According to PBE0, wurtzite GaSb (P63mc) (under biaxial strain of -0.5% in the (0001) plane) has a calculated band-gap energy of 1.50 eV. As measured, GaSb (P63mc) has a band gap of 0.84 eV (nanostructure, monochromated valence EELS onset).
According to GGA-PBEsol, Hf2ZrNbO8 (Amm2) (shear strain of +1.5% between the [001] and [010] directions) has a calculated band-gap energy of 0.00 eV.
At the HSE06@PBE level, monoclinic HfO2 (P21/c) (+1.5% biaxial strain in the (001) plane, other dimensions held) shows a calculated band-gap energy of 5.86 eV. Measurements on unstrained HfO2 (monoclinic, P21/c) find a band gap of 5.8 eV.
According to GW (G0W0@PBE), ordered AlAs0.75Sb0.25 (Cm) (under biaxial strain of +4.5% in the (010) plane) has a calculated band-gap energy of 1.14 eV.